NiAl [#166], +3% biaxial strain parallel to (0001)
functional: r2SCAN
volume: 13 Å³ per atom
experiment: unstrained NiAl (Pm-3m): volume = 11.96 Å³/atom (diffraction)

C14 Al2Hf, +1.6% biaxial strain parallel to (0001)
functional: PBEsol
volume: 17 Å³ per atom

Ta2TiSi6 [#21], +0.8% [100] uniaxial strain
functional: PBEsol
volume: 14 Å³ per atom

Al2InSc3N6 [#8]
functional: PBEsol
volume: 10 Å³ per atom